How well do first-principles methods describe PtN2 (Pa-3)?

Lattice constant a. Measurements give 4.804 Å (synchrotron X-ray diffraction). Calculations give 4.8 Å with DFT-PBEsol, 4.783 Å with DFT-HSE06 and 4.821 Å with DFT-r2SCAN.

Highest zone-center phonon (calculated without LO-TO splitting). Experiment gives 892 cm⁻¹ (Raman) and 891 cm⁻¹ (Raman). Calculations give 913.7 cm⁻¹ with DFT-PBEsol, 902.9 cm⁻¹ with DFT-r2SCAN and 908.7 cm⁻¹ with r²SCAN+D3(BJ)-ATM.

Bulk modulus. Experiment gives 354 GPa (X-ray equation of state). Calculations give 332 GPa with r²SCAN+rVV10, 327 GPa with the RPA on the bulk modulus (on r²SCAN's orbitals) and 321 GPa with DFT-r2SCAN.